Computed values

| compound | space group | case | functional | remark | result | expt. |
|---|---|---|---|---|---|---|
| schafarzikite (FeSb2O4) | - | - | HSEsol | - | computed minimum direct energy gap 1.69 eV | - |
| B1 RbF | - | - | PET-OMat, harmonic, on a structure that the potential relaxed and DFT didn't | - | νTO(Γ) 135 cm⁻¹ | zone-centre TO phonon 154 cm⁻¹ (table mostly at 300 K) |
| La3S4 | I-43d | - | r²SCANh | - | total magnetic moment per atom 0.00 Bohr magnetons per atom | - |
| orthorhombic Bi2S3 | - | - | revPBE | it relaxed far from the starting structure | volume per atom 35.5 A^3/atom | volume 25.11 Å³/atom (diffraction) |
| NiO | Fm-3m, No. 225 | - | optB86b-vdW | - | E_form -0.76 eV/atom | formation enthalpy -240.6 kJ/mol (298 K, composition NiO1.005) |
| KIn(TeO3)2 | Pnma, No. 62 | - | B3LYP | - | computed minimum direct energy gap 4.72 eV | - |
| Zr2Ag | I4/mmm, No. 139 | - | optB88-vdW | - | volume per atom 21.2 A^3/atom | volume 21.08 Å³/atom (diffraction) |
| Al2W3O12 | Pbcn | - | vdW-DF2 | - | lattice parameter along the a axis 12.852 Å; cell parameter along the b axis 9.256 Å; lattice parameter c 9.334 Å | - |
| CdI2-type ZrSe2 | - | geometry from r2SCAN plus rVV10 nonlocal correlation | r²SCAN0 | - | computed VBM–CBM gap 1.84 eV | optical gap 1.2 eV (nominal composition, actually Se-deficient, optical measurements) |
| alpha-LiZnPO4 | - | - | r²SCAN+rVV10 | - | computed VBM–CBM gap 4.95 eV | - |
| La5Si3 | I4/mcm, No. 140 | - | LDA | - | spin moment per La atom 0.00 μ_B | - |
| CrCl2 | Pnnm, No. 58 | - | BEEF-vdW | - | lattice parameter along the a axis 6.230 Å; cell parameter along the b axis 7.124 Å; lattice parameter c 3.467 Å | a = 5.957, b = 6.621, c = 3.48 Å (diffraction, on the paper's own axes) |
| 3C-SiC | F-43m | - | vdW-DF3-opt2 | - | E_form -0.27 eV/atom | formation enthalpy -65.3 kJ/mol (cubic, beta, 298.15 K) |
| Ti3AlC2 MAX phase | - | - | r²SCAN-L | - | E_form -0.85 eV/atom | - |
| Er2CdS4 | Fd-3m, No. 227 | - | PBE0 | 4f levels left out | computed VBM–CBM gap 2.78 eV | band gap 1.8 eV (spinel) |
| zincblende ZnS | F-43m, No. 216 | - | rev-vdW-DF2 | - | νTO(Γ) 268 cm⁻¹ | zone-centre TO phonon 271 cm⁻¹ (cubic, 298 K, Raman scattering) |